First-principles data

According to r2SCAN, Eu2CdPb (space group Fm-3m) has a bulk modulus of 36 GPa.
According to PBE, SrZrF6 (space group Fm-3m) has a net magnetic moment of 0.00 μB per atom.
At the r2SCAN level, CsBaTa2S6 (space group P21/m) shows a net magnetic moment of 0.00 μB per atom.
According to r2SCAN, KAgBi2O4 (space group C2) has a net magnetic moment of 0.00 μB per atom.
According to PBE, Hf3Ta3Pt7Sn7 (space group R3) has a net magnetic moment of 0.00 μB per atom.
According to r²SCAN+rVV10, Reuss's bound at 300 K, Ruddlesden-Popper K3Zn2F7 has a Reuss bulk modulus at 300 K by r2SCAN of 60.4 GPa.
According to HSE06, NaAlO2 (space group I-42d) has a calculated band gap of 5.89 eV.
At the r2SCAN level, TlLaTe2 (space group R-3m) shows a net magnetic moment of 0.00 μB per atom.
According to PBE, rosiaite-type PbSb2O6 has a calculated least direct gap of 2.39 eV.
At the r²SCAN+rVV10 level, Ba3BiBr3 (space group Pm-3m) shows a net magnetic moment of 0.00 μB per atom.
According to r2SCAN, YCoGa4 (space group Cmcm) has a volume of 16.7 Å³ per atom.
At the PBE level, PbI2 (space group Cmce) shows a density of 5.04 g/cm³, an energy above competing phases of -674 meV/atom and a cohesive energy of 2.53 eV/atom. Experiment gives PbI2 (P-3m1) a density of 6.16 g/cm³ (specific gravity) and a cohesive energy of 1.97 eV per atom.
At the r2SCAN level, MnTcF6 (space group R-3) shows a volume of 13.6 Å³ per atom.
According to r²SCAN+U, Li3CoMnO5 (space group C2/m) (remark: the magnetic order is undecided) has a net magnetic moment of 0.00 μB per atom.
According to r2SCAN, LaGaAl3 (space group I4mm) has a formation energy of -0.47 eV per atom.
At the PBE level, NaW2CN2 (space group P6_3/mmc) shows a volume of 10.9 Å³ per atom.
According to r²SCAN+D4, N2H2S3Cl4 (space group C2) has a formation energy of -0.02 eV per atom.
According to r2SCAN, Ta2ReNi2 (space group I4/mmm) has a shear modulus of 117 GPa and a Young's modulus of 305 GPa.
According to HSE06+D3, tetragonal BiOCl (space group P4/nmm) has a calculated band gap of 3.61 eV. When it is measured, the band gap is 3.36 eV (tetragonal matlockite, powder, UV-vis diffuse reflectance).
According to r²SCAN+rVV10, RuBe (space group Pm-3m) has a density of 8.65 g/cm³, a cohesive energy of 5.43 eV/atom and a states at Fermi level of 0.884 per eV per atom.
At the HSE06 level, RhTe6Br3 (space group R-3c) shows a calculated least direct gap of 1.92 eV.
At the r²SCAN+rVV10 level, La2Bi2Th3O12 (space group I4/mmm) shows a net magnetic moment of 0.00 μB per atom.
At the PBEsol level, MnU2O6 (space group P42/mnm) shows a calculated least direct gap of 0.19 eV.
According to r²SCAN+U+rVV10, MnTi2Br8 (space group C2/m) has a largest atomic moment of 4.53 μB, a magnetisation of 0.00 T and a lead of parallel spins over the best other order of -1 meV per magnetic atom.